Calculated properties

[r2SCAN+rVV10] ZnK2Te2 [Ibam]: calculated band gap Eg = 2.33 eV; vs lab value: band gap 3.0 eV (powder, optical)
[HSE06] SnSrF4 [P4/nmm]: calculated band gap Eg = 4.28 eV
[PBEsol] ZnPt2Li2Ge2 [Pmm2]: calculated band gap Eg = 0.00 eV
[HSE06] Li2PdF4 [C2/m]: calculated band gap Eg = 2.71 eV
[HSE06] PbSrO3 [R3c]: calculated band gap Eg = 1.27 eV; vs lab value: PbSrO3 (Pnma): band gap 1.76 eV (optical)
[HSE06] ZrHg3Te2Br6 [P21/c]: calculated band gap Eg = 2.99 eV
[r2SCAN+rVV10] SnCrTlS4 [P2/m]: calculated band gap Eg = 0.85 eV
[HSE06] BaTl [Pm-3m]: calculated band gap Eg = 0.00 eV
[r2SCAN] LiReN2 [R3m]: calculated band gap Eg = 0.39 eV
[HSE06] K2S2O8 [P-1]: calculated band gap Eg = 6.77 eV
[HSE06] Tl2CdAs2Te5 [R3m]: calculated band gap Eg = 0.53 eV
[HSE06] Sc2Cu2Ba3O5S2 [I4/mmm]: calculated band gap Eg = 2.97 eV; vs lab value: band gap 3.24 eV (powder, diffuse reflectance)